1. trigonal ordered Ge$_{0.25}$Si$_{0.75}$ (space group P3m1, no. 156), (0001) in-plane biaxial strain of +1.2%: ωB97X calculated direct band gap 5.478 eV
2. monoclinic MgCd$_{2}$SeTe$_{2}$ (space group Cm, no. 8), under 8 GPa: r²SCAN+rVV10 calculated direct band gap 1.917 eV
3. Ca2BiBr (space group R-3m), -1% uniaxial strain along [0001]: hybrid DFT (HSE06) calculated direct band gap 1.174 eV, strain-induced change in total energy 0.279 meV per atom, stress along the uniaxial loading direction (positive for tension) -0.266 GPa
4. rhombohedral ordered Mg$_{0.2}$Zn$_{0.8}$S$_{0.6}$Se$_{0.4}$ (space group R3m, no. 160), +1.2% strain applied along the [1-100] axis: hybrid DFT (HSE06) calculated direct band gap 2.568 eV, strain-induced change in total energy 0.775 meV per atom, stress along the uniaxial loading direction (positive for tension) 0.957 GPa
5. rhombohedral BaLi$_{4}$As$_{2}$ (space group R-3m, no. 166): DFT (r2SCAN) calculated direct band gap 1.597 eV
6. triclinic AlBr$_{2}$I (space group P-1, no. 2), under 2 GPa: HSE06+D3 calculated direct band gap 4.320 eV
7. cubic ZrRu$_{2}$Si (space group Fm-3m, no. 225), under 6 GPa: LC-ωPBE calculated direct band gap 5.250 eV
8. tetragonal LiInO$_{2}$ (space group I4$_{1}$/amd, no. 141): B3PW91 calculated direct band gap 4.317 eV
9. orthorhombic SnO$_{2}$ (space group Pnma, no. 62): hybrid DFT (HSE06) calculated direct band gap 3.286 eV [experiment: SnO2 (P42/mnm): band gap = 3.6 eV (300 K, optical)]
10. orthorhombic ordered Zn$_{0.4}$Cd$_{0.6}$S$_{0.2}$Se$_{0.8}$ (space group Imm2, no. 44), +1.5% biaxial strain in (001), no Poisson relaxation: optB88-vdW calculated direct band gap 0.630 eV
11. triclinic HfSe$_{2}$Cl$_{2}$ (space group P-1, no. 2): HSE06+D3 calculated direct band gap 2.441 eV
12. cubic Cs$_{2}$KAsF$_{6}$ (space group Fm-3m, no. 225): DD-RSH-CAM calculated direct band gap 8.554 eV
13. MgTa2O6 (space group P42/mnm), -3% biaxial strain in the (001) plane: optB88-vdW calculated direct band gap 3.194 eV [experiment: MgTa2O6 (P42/mnm): optical gap = 4.28 eV (at an unstated temperature, from the absorption edge in transmission, on a single crystal)]
14. tetragonal Ca$_{2}$MgNP (space group P4/mmm, no. 123): N12-SX calculated direct band gap 0.318 eV
15. tetragonal LiLuOS (space group P4/nmm, no. 129): optB88-vdW calculated direct band gap 2.944 eV
16. monoclinic Sr$_{2}$BiNbO$_{6}$ (space group C2/m, no. 12): hybrid DFT (HSE06) calculated direct band gap 3.134 eV
17. rhombohedral InGaZnO$_{4}$ (space group R3m, no. 160): LC-ωPBE calculated direct band gap 8.471 eV [experiment: InGaZnO4 (R-3m): band gap = 3.5 eV (single crystal)]
18. Rb2MgCdF6 (space group Fm-3m), +2.25% biaxial strain in the (001) plane, other dimensions held: HSEsol calculated direct band gap 6.963 eV
19. rhombohedral Te$_{2}$As$_{2}$S (space group R-3m, no. 166), under 1 GPa: GW (G₀W₀@HSE06) calculated direct band gap 0.796 eV
20. alpha-Mg$_{2}$C$_{3}$: rMS-RPBEl calculated direct band gap 2.847 eV
21. RbGeP (space group R3m): DFT (r2SCAN) calculated direct band gap 1.080 eV
22. cubic LiZrPtGa (space group F-43m, no. 216): DD-r²SCANH calculated direct band gap 2.301 eV
23. tetragonal Ga$_{2}$AlAs$_{3}$ (space group I-4m2, no. 119), under 0.5 GPa: vdW-DF3-opt1 calculated direct band gap 0.755 eV
24. In2GaAlO6 (space group P-6m2), at 10 GPa: hybrid DFT (HSE06) calculated direct band gap 4.256 eV
25. tetragonal BeSiSb$_{2}$ (space group I-42d, no. 122): evGW0@r²SCAN calculated direct band gap 1.428 eV
26. rhombohedral Al$_{2}$CO (space group R-3m, no. 166), (11-20) in-plane biaxial strain of +1%: M06 calculated direct band gap 2.527 eV
27. rhombohedral La$_{2}$Sc$_{2}$InN$_{5}$ (space group R3m, no. 160), with the lattice vectors of Y$_{2}$Sc$_{2}$InN$_{5}$: vdW-DF2 calculated direct band gap 0.754 eV
28. HfSSe (space group P3m1), -3% biaxial strain in the (0001) plane: evGW@r²SCAN calculated direct band gap 2.604 eV
29. trigonal ordered WSe$_{1.5}$Te$_{0.5}$ (space group P3m1, no. 156), +3% biaxial strain in (0001), no Poisson relaxation: GLLB-SC calculated direct band gap 0.888 eV
30. tetragonal InGa$_{2}$P$_{2}$As (space group I-4m2, no. 119): GW (G₀W₀@r²SCAN) calculated direct band gap 1.683 eV
31. LiZn2GaO4 (space group I-42m): WC calculated direct band gap 1.880 eV
32. tetragonal SrGaAlS$_{4}$ (space group P4/nbm, no. 125): hybrid DFT (HSE06) calculated direct band gap 4.082 eV, hole eff. mass (directional harmonic avg.) 0.862 m_0, shear modulus (VRH average) 22.78 GPa, polycrystalline Young's modulus (Hill) 56.55 GPa, stiffness matrix element C11 57.81 GPa, stiffness matrix element C12 20.67 GPa